How well do first-principles methods describe LaAl (Cmcm)?

### Density
| source | value | notes |
|---|---|---|
| r2SCAN+rVV10 | 5.25 g/cm³ | calculated |
| DFT-r2SCAN | 5.18 g/cm³ | calculated |
| DFT-PBE | 5.19 g/cm³ | calculated |
| experiment | 5.145 g/cm³ | X-ray density |

### Band gap
| source | value | notes |
|---|---|---|
| DFT-r2SCAN | 0.00 eV | calculated |
| r2SCAN+rVV10 | 0.00 eV | calculated |
| DFT-PBEsol | 0.00 eV | calculated |
| DFT-PBE | 0.00 eV | calculated |
| DFT-HSE06 | 0.00 eV | calculated |
| HSE12s | 0.00 eV | calculated |
| DFT (LDA) | 0.00 eV | calculated |
| vdW-DF3-opt1 | 0.00 eV | calculated |
| r2SCAN+SOC | 0.00 eV | calculated |
| experiment | 0 eV | a metal, no gap |